compound; space group; case; lab value; functional; remark; result
triclinic V2CuO6; P-1; -2.4% biaxial strain parallel to (001); unstrained V2CuO6 (triclinic, P-1): ordered moment 0.7 μB (for Cu, 0 K, powder neutron diffraction with NMR extrapolation); PBEsol+U; -; largest local spin magnetic moment μ_spin 0.678 μ_B
cubic ZnGaSc2; Fm-3m; -; -; GGA-PBEsol; -; V/N 18 Å³ per atom
BeZn4Se3Te2; Imm2; -; -; SevenNet-l3i5 (machine-learned potential); -; V/N 25 Å³ per atom
Li4Pb2S5O; Cm; -; -; GGA-PBEsol; without LO-TO splitting; ω_max(Γ) 441 cm-1
Mg5S4Te; I-4; -; -; MACE-MPA-0 (machine-learned potential); -; formation enthalpy -1.3 eV per atom
rhombohedral CoIr4; R-3m; -; -; r²SCAN; -; total magnetic moment per atom 0.4 Bohr magnetons per atom
monoclinic BeSnMg2Se4; C2/m; -; -; GW (G0W0@r2SCAN); -; computed smallest valence-to-conduction band gap at the same k-point 2.018 eV
cubic ordered V3Ge0.5Sn0.5; Pm-3; at p = 6 GPa; -; AM05; -; density of states N(E) averaged over approximately EF ± 0.2 eV 1.489 states/eV per atom
orthorhombic BaSBr; Immm; -; -; MS1; -; electron effective mass m* 0.91 m_0
Nb5Te2; I4/mmm; -; -; rev-vdW-DF2; -; density of states N(E) averaged over approximately EF ± 0.2 eV 0.873 states/eV per atom
tetragonal AgAuLu; I4mm; -; -; r²SCAN; -; compression modulus 106 GPa
orthorhombic RuP4; C222_1; -; RuP4 (r (CdP4 type), P21/c): density 4.86 g/cm³ (298 K, X-ray density); HSE; -; "unit cell dimension a 5.109 Å; lattice parameter b 10.56 Å; unit cell dimension c 5.661 Å; density 4.891 g/cm3; mean nearest-neighbour distance 2.201 Å"